formula	symmetry	system	method	remark	result	observed
ilmenite-type NiMnO3	R-3	-	DFT-HSE06	-	calculated band gap E$_g$ 3.27 eV	NiMnO3 (rhombohedral, R-3): band gap 2.2 eV (nanostructure, UV-visible absorption)
As$_5$CaGe$_2$Ni$_9$Rh$_3$	Pm, No. 6	-	DFT-r2SCAN	-	ΔE$_f$ -0.45 eV atom⁻¹	-
C$_3$HfNb$_2$	P-3m1, No. 164	-	DFT-r2SCAN	-	bulk modulus 289 GPa	-
C$_{26}$Sc$_6$Zr$_{21}$	Fm-3m, No. 225	-	DFT-r2SCAN	the magnetic order is undecided	maximum on-site magnetic moment 0.03 μB; spontaneous magnetization 0.02 T; absolute spin polarisation at the Fermi level 10 %	-
C$_{40}$Si$_{39}$Ti(10-1)	Pm, No. 6	-	DFT-r2SCAN	may be polar	surface energy σ 3.34 J/m²	-
F$_6$TaTl	Pa-3, No. 205	-	DFT-r2SCAN	-	shear modulus 3 GPa; elastic modulus (E) 9 GPa	-
Ba39TcBi16O16	I4/mmm	-	r2SCANh	-	calculated band gap E$_g$ 0.95 eV	-
Pt5Ga3	Cmmm	(221) surface	DFT-r2SCAN	-	electron work function 5.08 eV	-